| Compound | Symmetry | System | Theory | Remark | Result | measured |
|---|---|---|---|---|---|---|
| VGeO4 | I-4 | uniaxial strain ε = -2% along [001] | DFT-PBEsol | - | volume 18.2 Å³ per atom | - |
| TiMo3S6Te2 | P3m1 | fixed ZrMo3S6Te2 cell | HSE06+D3(BJ) | - | calculated band gap 0.00 eV | - |
| SnPtS4 | P-3m1 | at 0.5 GPa | rev-vdW-DF2 | - | volume 20.4 Å³ per atom | - |
| Sr2ZrPbO6 | Pm | - | SevenNet-0 (machine-learned potential) | - | volume 19.6 Å³ per atom | - |
| BaMg2Au | Cmcm | - | DFT-HSE06 | - | shear modulus (Hill average) 17.03 GPa; Young's modulus (Hill average) 42.76 GPa; Poisson's ratio (Hill average) 0.256; longitudinal speed of sound in a polycrystal 3.061 km/s; transverse speed of sound in a polycrystal 1.754 km/s; elastic Debye temperature 189.4 K | - |
| KLi5H4At2 | C222 | - | DFT-r2SCAN | - | formation energy -0.65 eV per atom | - |
| Sb2Te5 | Fdd2 | - | TM | - | formation energy 0.04 eV per atom | - |
| AgCuAl2 | Pmm2 | - | DFT-PBEsol | - | density of states within about 0.2 eV of the Fermi level 0.192 states/eV per atom; mean Fermi velocity 8.301 10⁵ m/s; shear modulus (Hill average) 45.13 GPa; Young's modulus (Hill average) 119.8 GPa; Drude plasma energy (mean over directions) 5.947 eV; resistivity times mean free path, ρλ (mean over directions) 15.68 10⁻¹⁶ Ω m² | - |
| Sc2PdAl6 | P-3m1 | - | DFT-r2SCAN | - | density of states within about 0.2 eV of the Fermi level 0.458 states/eV per atom | - |
| NbOBr2 | C2 | - | HSE06+D3(BJ) | - | calculated band gap 1.84 eV | - |
| TaNi4Cu | F-43m | - | DFT-r2SCAN | - | electron-phonon coupling constant λ 0.267; electrons' mean free path at 300 K 5.048 nm | - |
| In3AlP3Bi | R3m | - | PET-OMAD-S (machine-learned potential) | - | lowest optical phonon at the zone centre (negative if imaginary) 39.52 cm⁻¹; mean lattice thermal conductivity at 300 K 7.716 W/(m K); lattice thermal conductivity across the c axis at 300 K 6.889 W/(m K); lattice thermal conductivity along the c axis at 300 K 9.371 W/(m K); mean lattice thermal conductivity at 300 K with a single isotope of each element 7.727 W/(m K) | - |
| RuNiCu2Al4 | Pmmm | - | MS2 | - | volume 12.6 Å³ per atom | - |
| Ga3AlNP3 | Pmm2 | - | SCAN+rVV10 | - | electron effective mass 0.19 electron masses | - |
| TiNi2Al3 | P4/mmm | - | DFT-HSE06 | - | density of states within about 0.2 eV of the Fermi level 0.346 states/eV per atom | - |
| MnPt3Ga2 | P-3m1 | - | HSE12 | not the ground state | volume 15.1 Å³ per atom | - |
| Zr4GeSi | I422 | biaxial ε∥ = -1.5%, (100) plane | HISS | - | volume 19.1 Å³ per atom | - |
| BaCaGa | I4mm | - | DFT-PBEsol | - | density of states within about 0.2 eV of the Fermi level 0.715 states/eV per atom; mean Fermi velocity 4.127 10⁵ m/s; shear modulus (Hill average) 13.73 GPa; Young's modulus (Hill average) 34.08 GPa; elastic constant C11 40.85 GPa; elastic constant C12 15.74 GPa | - |
| TiZrGe2Si2 | F222 | - | DFT-PBEsol | - | longitudinal speed of sound in a polycrystal 6.711 km/s; transverse speed of sound in a polycrystal 4.107 km/s; elastic Debye temperature 537.6 K | - |
| BeCdO2 | I-42d | at 6 GPa | DFT-r2SCAN | - | volume 10.0 Å³ per atom | - |
| Cu2ZnSiS4 | Pc | biaxial ε∥ = -1.2%, (100) plane | DFT-PBEsol | - | static dielectric constant 9.6 | - |
| LiScCuAl | F-43m | fixed LiScAuAl cell | DFT-r2SCAN | without LO-TO splitting | highest zone-center phonon 385 cm⁻¹ | - |
| Pb6SSe4Te | P3m1 | - | DFT-PBEsol | - | shear modulus (Hill average) 29.84 GPa; Young's modulus (Hill average) 75.33 GPa; elastic constant C11 90.94 GPa; elastic constant C12 26.56 GPa; elastic constant C13 41.29 GPa | - |
| MoAs2 | P-6m2 | - | BEEF-vdW | - | calculated band gap 0.00 eV | MoAs2 (C2/m): band gap 0 eV (a metal, no gap) |
| WZnAl2 | I-4m2 | +2% biaxial strain in (001), no Poisson relaxation | DFT-PBEsol | - | lowest optical phonon at the zone centre (negative if imaginary) 132.0 cm⁻¹ | - |
| fcc Ir | Fm-3m | +1.6% strain along the [110] axis, no transverse cell relaxation | rMS-RPBEl | - | calculated band gap 0.00 eV | unstrained Ir (Fm-3m): band gap 0 eV (a metal, no gap) |
| La2SeSHF | P-6m2 | 2 + 2 superlattice | SevenNet-l3i5 (machine-learned potential) | - | formation energy -2.31 eV per atom | - |
| SrCd4Se2S3 | Immm | - | DFT-r2SCAN | - | density 5.771 g/cm³; mean distance to the nearest neighbour 2.769 Å; lattice constant a 4.002 Å; lattice constant b 5.696 Å; lattice constant c 19.98 Å; mean distance from the Cd site to its 6 nearest neighbours 2.806 Å | - |
| ZnCdSe2 | P3m1 | 4 + 4 superlattice | PET-OMAD-S+D3(BJ) (machine-learned potential) | - | mean lattice thermal conductivity at 300 K 2.749 W/(m K); lattice thermal conductivity across the c axis at 300 K 3.062 W/(m K); lattice thermal conductivity along the c axis at 300 K 2.123 W/(m K); mean lattice thermal conductivity at 300 K with a single isotope of each element 2.804 W/(m K) | - |
| Ru3As2 | P-3m1 | on the lattice of Ru3P2 | DFT-r2SCAN | - | lowest optical phonon at the zone centre (negative if imaginary) 156.2 cm⁻¹ | - |
| FeAu7 | Fm-3m | - | DFT-r2SCAN | not the ground state | density of states within about 0.2 eV of the Fermi level 0.858 states/eV per atom; spin polarisation near the Fermi level -66.50 %; largest spin moment on one atom 3.343 μB | - |
| LiSc2TaO6 | R3 | biaxial ε∥ = +0.75%, (0001) plane | AM05 | - | calculated smallest direct gap 4.337 eV | - |